Within GGA-PBEsol, Al2Ga2PAs3 (Pm) is found to have a calculated band gap of 1.2 eV.
Within HSE06@PBE, BaMgOS (R3m) (on the lattice of SrMgOS) is found to have a calculated band gap of 3.2 eV.
ordered Sn0.5Ge0.5O2 (P-42_1m) was studied in PBE+U, where its calculated band gap equals 0.7 eV.
h-boron nitride (+0.8% uniaxial strain along [11-20]) was studied in GW (G₀W₀@PBE), where its calculated band gap equals 5.0 eV. Measurements on unstrained BN (hexagonal, P63/mmc) find a band gap of 6.4 eV (approximate).
Within GGA-PBEsol, Nb2Se5 (C2/m) is found to have a calculated band gap of 0.0 eV.
sodium bismuth sulfide (R-3m) was studied in GLLB-SC, where its calculated band gap equals 2.8 eV. Measurements on NaBiS2 (alloy, Fm-3m) find a band gap of 1.4 eV (nanostructure, optical absorption).
Within PBE0, Na5CoSO2 (P4/mmm) (-1.5% biaxial strain in the (001) plane) is found to have a calculated band gap of 3.2 eV.
Within GGA-PBE, a free-standing 2D crystal of indium(I) iodide is found to have a calculated band gap of 2.2 eV.
Within GGA-PBEsol, ordered Al0.5Ga1.5O3 (R3) (+0.8% biaxial strain in the (10-10) plane) is found to have a calculated band gap of 3.2 eV. Measurements on Al0.5Ga1.5O3 (alloy, monoclinic beta, C2/m) find a band gap of 5.15 eV (film, XPS energy loss onset).
A sheet of HfSSe was studied in HSE06@PBE, where its calculated band gap equals 1.5 eV.
Within GGA-PBEsol, In2GeSiO7 (Cm) is found to have a calculated band gap of 2.4 eV.
Within GGA-PBEsol, NiFe (Fmmm) (+2% uniaxial strain along [100]) is found to have a calculated band gap of 0.0 eV.
Within r²SCAN, CdAlTlTe4 (I-4) (on the lattice of CdAlInTe4) is found to have a calculated band gap of 0.7 eV.
In3Ga2AlP6 (C222) (on the lattice of In3Ga2AlAs6) was studied in GGA-PBEsol, where its calculated band gap equals 0.5 eV.
Within HSE06@PBE, GeSi2N4 (P2_1/m) (-1.6% uniaxial strain along [010]) is found to have a calculated band gap of 5.3 eV.
Ba3Sn2As4 (P2_1/c) (+3.6% uniaxial strain along [001]) was studied in LDA (remark: doubtful: the k-points may have missed a band edge, or a crossing of bands), where its calculated band gap equals 0.7 eV.
Within PBE+D3(BJ), SnSSe (Cm) (+1.6% biaxial strain in the (001) plane) is found to have a calculated band gap of 0.6 eV. In experiments on SnSSe (alloy, P-3m1), the band gap is 1.59 eV (nanostructure, diffuse reflectance).
ordered Ga0.25Al0.75N (P3m1) (+0.8% uniaxial strain along [0001]) was studied in WC, where its calculated band gap equals 3.2 eV. When Ga0.25Al0.75N (alloy, wurtzite, P63mc) is measured, the band gap is 5.25 eV (film, 300 K, deep-UV photoluminescence).
A sheet of CrOCl was studied in optB86b-vdW, where its calculated band gap equals 0.7 eV.
Within r²SCAN, SiO2 (P6222) (-0.75% uniaxial strain along [1-100]) is found to have a calculated band gap of 6.3 eV. When unstrained SiO2 (amorphous, fused silica) is measured, the band gap is 9.0 eV (298 K).
Within PBE0@PBE, a free-standing 2D crystal of GeSb2SeTe3 (+3.6% uniaxial strain in its plane, at right angles to a shortest lattice vector) is found to have a calculated band gap of 1.3 eV.
Within GGA-PBE, MnFeP2 (Cm) is found to have a calculated band gap of 0.0 eV.
Within PBE+D3(BJ), As2AlB3N6 (P3m1) (at 2 GPa) is found to have a calculated band gap of 0.0 eV.
Within rev-vdW-DF2, Nb2WMoS8 (Pmm2) is found to have a calculated band gap of 0.0 eV.
Within optB88-vdW, Sc2AlN3 (Immm) (-0.5% biaxial strain in the (001) plane) is found to have a calculated band gap of 0.5 eV.
alpha-tin selenide (-2.4% biaxial strain in the (100) plane, other dimensions held) was studied in PBE0@PBE (remark: doubtful), where its calculated band gap equals 1.3 eV. When unstrained SnSe (Pnma) is measured, the band gap is 0.88 eV (polycrystal, 95% dense, UV-Vis-NIR reflectance).
RbAg4In6 (P-6m2) (at 2 GPa) was studied in GGA-PBEsol, where its calculated band gap equals 0.0 eV.
rhombohedral antimony selenide was studied in HSEsol (remark: doubtful: the step to a band edge, which was taken from another method's bands, may not hold here), where its calculated band gap equals 0.0 eV. As measured, Sb2Se3 (orthorhombic, Pnma) has a band gap of 1.2 eV (0 K, approximate).
aluminum antimonide (+4.5% biaxial strain in the (111) plane) was studied in GGA-PBE, where its calculated band gap equals 0.4 eV. As measured, unstrained AlSb (F-43m) has a band gap of 1.65 eV (indirect).
Within GGA-PBE, K4CdAs2 (R-3m) is found to have a calculated band gap of 0.7 eV.
germanium nitride (I-43d) (at 6 GPa) was studied in PBE0@PBE, where its calculated band gap equals 4.4 eV.
lithium orthoantimonate (P-43m) was studied in GW (G₀W₀@PBE), where its calculated band gap equals 6.4 eV.